First-principles data

Q: What does PBE+D3(BJ) give for HfZr3Se8 [P-3m1]?
A: The lattice constant a is 7.469 Å, the lattice constant c is 6.047 Å, the density is 6.162 g/cm³, the mean distance to the nearest neighbour is 2.675 Å and the mean spacing of the layers is 6.047 Å.

Task: estimate the DFT-PBE result for ScS [R-3m] (under +3% of biaxial strain in the (111) plane).
Answer: lattice constant a 3.803 Å and lattice constant c 8.771 Å

Q: What does DFT-r2SCAN give for SrPd2P2 [I4/mmm]?
A: The lattice constant a is 4.249 Å, the lattice constant c is 9.778 Å, the density is 6.818 g/cm³, the mean distance to the nearest neighbour is 2.532 Å and the shortest distance between two atoms is 2.220 Å.
Experiment gives SrPd2P2 (I4/mmm) a = 4.234 Å (powder X-ray diffraction).

Task: estimate the DFT-PBEsol result for Au substituting for Ag in Sr2PtAgAs2 [P-6m2] (1 in 4).
Answer: lattice constant a 4.339 Å, lattice constant c 8.742 Å, mean distance from the doped site to its 3 nearest neighbours 2.515 Å and change in volume per atom 0.037 %

Q: What does PBE+D3(BJ) give for an As atom occupying a Se lattice site (As(Se)) in ordered AlSe0.25S0.75 [P3m1, #156] (1 in 4)?
A: The lattice constant a is 3.563 Å, the lattice constant c is 16.03 Å, the mean distance from the doped site to its 3 nearest neighbours is 2.484 Å and the change in volume per atom is -0.569 %.

Task: estimate the DFT-r2SCAN result for a Pt atom occupying a Li lattice site (Pt(Li)) (site 1 of 3) in Li2MgSi [P-43m, #215] (1 in 16).
Answer: lattice constant a 6.296 Å, mean distance from the doped site to its 8 nearest neighbours 2.587 Å and change in volume per atom -1.607 %

Task: estimate the DFT-PBEsol result for a Sb atom occupying a Si lattice site (Sb(Si)) (site 1 of 2) in LaSi2TaO8 [I-4m2, #119] (25% Sb).
Answer: lattice constant a 6.939 Å, lattice constant c 6.197 Å, mean distance from the doped site to its 4 nearest neighbours 1.983 Å and change in volume per atom 5.808 %

Q: What does DFT-PBE give for a C atom occupying a N lattice site (C(N)) (next to 4 Ge) in ordered Sn0.5Ge2.5N4 [R-3m, #166] (1 in 16)?
A: The lattice constant a is 5.969 Å, the lattice constant c is 14.88 Å, the mean distance from the doped site to its 4 nearest neighbours is 2.065 Å and the change in volume per atom is 0.911 %.

Task: estimate the DFT (LDA) result for YSc2N3 [P-3m1].
Answer: lattice constant a 3.230 Å, lattice constant c 7.914 Å, density 5.127 g/cm³, mean distance to the nearest neighbour 2.269 Å and shortest distance between two atoms 2.251 Å

Task: estimate the DFT-PBE result for CaPbGe [F-43m, #216].
Answer: lattice constant a 7.194 Å, density 5.708 g/cm³, mean distance to the nearest neighbour 3.115 Å and mean distance from Pb to its 4 nearest neighbours 3.115 Å

Task: estimate the DFT-PBE result for a Cl atom occupying a S lattice site (Cl(S)) in ordered CdSe0.75S0.25 [P-43m, #215] (1 in 4).
Answer: lattice constant a 6.180 Å, mean distance from the doped site to its 4 nearest neighbours 2.878 Å and change in volume per atom 2.177 %

Q: What does DFT-PBE give for a Mg atom occupying an Al lattice site (Mg(Al)) (site 1 of 2) in ordered Ga0.5Al0.5N [P3m1, #156] (1 in 8)?
A: The lattice constant a is 3.184 Å, the lattice constant c is 10.33 Å, the mean distance from the doped site to its 4 nearest neighbours is 2.047 Å and the change in volume per atom is 1.293 %.

Q: What does DFT-PBE give for an I atom occupying a S lattice site (I(S)) in CuBS2 [I-42d, #122] (1 in 16)?
A: The lattice constant a is 5.077 Å, the lattice constant c is 9.239 Å, the mean distance from the doped site to its 2 nearest neighbours is 2.445 Å and the change in volume per atom is 3.526 %.

Task: estimate the PBE+D3(BJ) result for ordered Hf0.25Zr0.25Ti0.5S2 [P2/m, #10].
Answer: lattice constant a 6.059 Å, lattice constant b 3.504 Å, lattice constant c 11.25 Å and β of the conventional cell 90.02 °

Task: estimate the PBE+D3(BJ) result for TaWSe4 [C2/m].
Answer: lattice constant a 25.94 Å, lattice constant b 3.354 Å, lattice constant c 5.814 Å, density 9.169 g/cm³, mean distance to the nearest neighbour 2.552 Å and β of the conventional cell 102.9 °
Experiment gives W0.50Ta0.50Se2 (alloy, CdCl2 type, R-3m) a density of 8.999 g/cm³ (powder, X-ray density).

Task: estimate the DFT-PBEsol result for Zn6S4SeTe [P3m1].
Answer: lattice constant a 3.902 Å and lattice constant c 19.18 Å

Q: What does PBE+D3(BJ) give for SbVS4 [P-6m2, #187]?
A: The lattice constant a is 3.345 Å and the lattice constant c is 11.89 Å.

Task: estimate the DFT-PBE result for Nb substituting for W in CaWO4 [I41/a] (1 in 4).
Answer: lattice constant a 5.321 Å, lattice constant c 11.45 Å, mean distance from the doped site to its 4 nearest neighbours 1.874 Å and change in volume per atom -0.426 %

Q: What does PBE+D3(BJ) give for ZnSiN2 [R3m, #160]?
A: The lattice constant a is 3.060 Å, the lattice constant c is 15.56 Å, the density is 4.797 g/cm³, the mean distance to the nearest neighbour is 1.780 Å and the mean distance from Zn to its 4 nearest neighbours is 1.979 Å.

Task: estimate the r²SCAN+D3(BJ) result for 2H epsilon-GaSe.
Answer: lattice constant a 3.755 Å and lattice constant c 16.05 Å
In experiments on it, a = 3.755, c = 15.946 Å (ε (2H)).

Q: What does DFT-r2SCAN give for a Si atom occupying a P lattice site (Si(P)) (next to 4 Nb and 2 Ta) in ordered Ta0.5Nb0.5As0.25P0.75 [C2, #5] (8.33% Si)?
A: The lattice constant a is 4.765 Å, the lattice constant b is 11.48 Å, the lattice constant c is 4.765 Å, the mean distance from the doped site to its 6 nearest neighbours is 2.597 Å and the change in volume per atom is 0.357 %.

Task: estimate the DFT (LDA) result for Heusler TiFe2Sn [Fm-3m].
Answer: lattice constant a 5.903 Å, density 8.987 g/cm³, mean distance to the nearest neighbour 2.556 Å and mean distance from Sn to its 8 nearest neighbours 2.556 Å
As measured, it has a = 6.065 Å (L2_1 full Heusler, 300 K, synchrotron powder XRD).

Task: estimate the DFT-PBEsol result for an O atom occupying a N lattice site (O(N)) (next to 1 Ge and 2 Si) in ordered Ge0.5Si2.5N4 [I-4, #82] (1 in 16).
Answer: lattice constant a 6.513 Å, lattice constant c 6.626 Å, mean distance from the doped site to its 3 nearest neighbours 1.884 Å and change in volume per atom 1.605 %

Task: estimate the DFT-r2SCAN result for a Mn atom occupying a Ni lattice site (Mn(Ni)) in L12 NiPt3 (1 in 8).
Answer: lattice constant a 3.858 Å, mean distance from the doped site to its 12 nearest neighbours 2.735 Å and change in volume per atom 0.536 %